With PBE+D3(BJ), we obtain for W₃MoS₃Se₅ [Cm] (+1.6% isotropic strain within the (100) plane) an average volume per atom of 19 Å³/atom. With MACE-MPA-0 (machine-learned potential), we obtain for Ta2Mo4CN5 [P3m1] (+2% biaxial strain in the (0001) plane) an average volume per atom of 11 Å³/atom. With PBEsol, we obtain for Ru₃Ir [Pmm2] (+1.5% isotropic strain within the (010) plane) an average volume per atom of 14 Å³/atom. In the lab, BeSO4 (I-4) shows a volume of 11.59 Å³/atom (diffraction). With r2SCAN, we obtain for BeSO4 [F-43m] an average volume per atom of 15 Å³/atom. With PBEsol, we obtain for SrPbTi₂O₆ [I4mm] an average volume per atom of 12 Å³/atom. With r2SCAN, we obtain for RbWP2F [P4/mmm] an average volume per atom of 20 Å³/atom. In the lab, Cr (Im-3m) shows a volume of 11.99 Å³/atom (diffraction). With PBEsol, we obtain for α-Cr an average volume per atom of 11 Å³/atom. With PBE, we obtain for MgCd₂Zn₂O₅ [C2/m] (uniaxial [100] strain of -0.75%) an average volume per atom of 12 Å³/atom. Calculations on KAuSeO₆ [P312] (under 8 GPa) with PBEsol+D3 yield an average volume per atom of 13 Å³/atom. In the lab, unstrained NiFe (P4/mmm) shows a volume of 11.49 Å³/atom (diffraction). Calculations on NiFe [R-3m] (+0.5% biaxial strain in the (0001) plane) with PBEsol yield an average volume per atom of 11 Å³/atom. In experiments on BN (F-43m), the volume is 5.91 Å³/atom (diffraction). Calculations on BN [F-43m] with PBE+D3(BJ) yield an average volume per atom of 6 Å³/atom. Experiment gives Cu (Fm-3m) a volume of 11.50 Å³/atom (diffraction). Calculations on Cu with GFN1-xTB (tight binding) yield an average volume per atom of 14 Å³/atom. Calculations on ordered Sn₀.₁₂₅Si₀.₈₇₅ [R3m] with PET-OMat-S (machine-learned potential) yield an average volume per atom of 22 Å³/atom. As measured, unstrained BiPd (Cmc21) has a volume of 20.90 Å³/atom (diffraction). With SevenNet-0 (machine-learned potential), we obtain for BiPd [Cmc21] (+1% uniaxial strain along [100]) an average volume per atom of 22 Å³/atom. Calculations on ordered InP₀.₅As₀.₅ [P4̄m2] (uniaxial [001] strain of +1.5%) with GFN1-xTB (tight binding) yield an average volume per atom of 27 Å³/atom. With LDA, we obtain for Si3CSn2 [P3m1] (+4.5% biaxial strain in the (0001) plane) an average volume per atom of 21 Å³/atom.